Calculated properties

Compound  Symmetry  System  Theory  Result  expt.
CsLaTe<sub>2</sub>  R3m  under uniaxial strain of -1.2% in the [11-20] direction  DFT-HSE06  lattice constant c 27.13 Å; density 5.025 g/cm³; mean distance to the nearest neighbour 3.392 Å; shortest distance from Cs to its first shell of neighbours 3.825 Å; longest distance from Cs to its first shell of neighbours 3.905 Å; mean transverse strain 0.320 %  -
PbSn  R-3m  under uniaxial strain of -1% in the [1-100] direction  DFT-r2SCAN  lattice constant c 46.93 Å; density 7.015 g/cm³; mean distance to the nearest neighbour 2.902 Å; shortest distance from Sn to its first shell of neighbours 2.843 Å; longest distance from Sn to its first shell of neighbours 2.930 Å; mean transverse strain 0.307 %  -
Bi2O2Se  I4/mmm  +1% uniaxial strain along [100]  DFT-r2SCAN  lattice constant c 12.26 Å; density 9.399 g/cm³; mean distance to the nearest neighbour 2.511 Å; shortest distance from O to its first shell of neighbours 2.314 Å; longest distance from O to its first shell of neighbours 2.327 Å; mean transverse strain -0.295 %  unstrained Bi2O2Se (tetragonal layered, I4/mmm): a = 3.88, c = 12.16 Å
YbNi2Si2  I4/mmm  -1.5% biaxial strain in the (100) plane  DFT-r2SCAN  lattice constant c 9.413 Å; density 7.998 g/cm³; mean distance to the nearest neighbour 2.408 Å; shortest distance from Yb to its first shell of neighbours 3.015 Å; longest distance from Yb to its first shell of neighbours 3.090 Å; strain normal to the (100) plane 1.171 %  -
HgZn3Se2Te2  R3m  +1% uniaxial strain along [1-100]  DFT-r2SCAN  lattice constant c 41.94 Å; density 6.151 g/cm³; mean distance to the nearest neighbour 2.554 Å; shortest distance from Se to its first shell of neighbours 2.451 Å; longest distance from Se to its first shell of neighbours 2.637 Å; mean transverse strain -0.293 %  -
scheelite-type CaMoO4  I41/a  +2% biaxial strain in the (110) plane  DFT-r2SCAN  lattice constant c 11.61 Å; density 4.168 g/cm³; mean distance to the nearest neighbour 1.888 Å; shortest distance from Mo to its first shell of neighbours 1.774 Å; longest distance from Mo to its first shell of neighbours 1.782 Å; strain normal to the (110) plane -1.434 %  unstrained CaMoO4 (I41/a): a = 5.23, c = 11.44 Å; unstrained CaMoO4 (scheelite, I41/a): density 4.28 g/cm³
As<sub>3</sub>Ga<sub>2</sub>In<sub>2</sub>P  R3m  (10-10)-plane biaxial strain: +1%  DFT-r2SCAN  lattice constant c 41.06 Å; density 5.131 g/cm³; mean distance to the nearest neighbour 2.498 Å; shortest distance from In to its first shell of neighbours 2.576 Å; longest distance from In to its first shell of neighbours 2.659 Å; strain normal to the (10-10) plane -0.656 %  -
Al<sub>2</sub>InN<sub>4</sub>Sc  P-4m2  (100)-plane biaxial strain: -2.4%  DFT-r2SCAN  lattice constant c 9.136 Å; density 4.587 g/cm³; mean distance to the nearest neighbour 1.948 Å; shortest distance from N to its first shell of neighbours 1.884 Å; longest distance from N to its first shell of neighbours 2.124 Å; strain normal to the (100) plane 1.752 %  -